First-principles data

We ran r2SCAN on ScRhPd2H2 (space group I-4m2) and found that its average volume per atom is 11.1 Å^3/atom.
When F5 Hf1 K1 (space group P-1) is calculated with r2SCAN, the heat of formation is -3.85 eV atom⁻¹.
When Be2 Br2 I4 Zn1 (space group P42/m) is calculated with r2SCAN+rVV10, the largest principal effective mass of holes is 19.01 mₑ, the separation ΔE between the top valence band and the next lower band at the hole band edge is 0.00 eV, the closest approach in energy of the next band to the lowest conduction band in the vicinity of the CBM is 0.00 eV, the smallest energy separation to the next band among states near the valence band maximum is 0.00 eV, the energy separation between the CBM and the opposite-spin conduction band edge is 0.00 eV and the splitting between the spin-up and spin-down valence band maxima is 0.00 eV.
We ran r2SCAN+rVV10, averaged at 300 K on Pd1 Pt3 S4 (space group Cmmm) and found that its ⟨mh*⟩ is 0.80 mₑ.
We ran r2SCANh on BaCuAs (space group P63/mmc) and found that its computed minimum vertical gap between the valence and conduction bands is 0.96 eV and its mass density is 6.08 g/cc.
When Os1 P1 Sb1 (space group Pmn21) is calculated with HSE06, the computed bandgap energy is 0.87 eV.
We ran r2SCAN+rVV10 on H11 La4 (space group I4/mmm) and found that its mass density is 5.43 g/cc, its energy above the lowest-energy combination of other phases is 4 meV atom⁻¹, its cohesive energy per atom is 3.56 eV atom⁻¹ and its DOS at the Fermi level is 0.23 per eV per atom.
When Ge1 Ir1 (space group Pnma) is calculated with r2SCAN, the average volume per atom is 15.6 Å^3/atom. When it is measured, the volume is 15.37 Å³/atom (diffraction).
We ran r2SCAN on La1 Na5 O16 W4 (space group I41/a) and found that its heat of formation is -2.50 eV atom⁻¹.
We ran r2SCAN+rVV10 on Al2 Ca1 Te4 (space group I-4) and found that its heat of formation is -0.87 eV atom⁻¹.
We ran r2SCAN+rVV10 on Fe3 Te3 Tl1 (space group P21/m) and found that its magnetization M is 0.00 Bohr magnetons per atom.
When KAlTe2 (space group I4/mcm) is calculated with G0W0 from r2SCAN, the smallest vertical quasi-particle gap at the G₀W₀ level with an r²SCAN reference is 3.20 eV and the r2SCAN-based G0W0 direct–fundamental gap difference is 0.06 eV.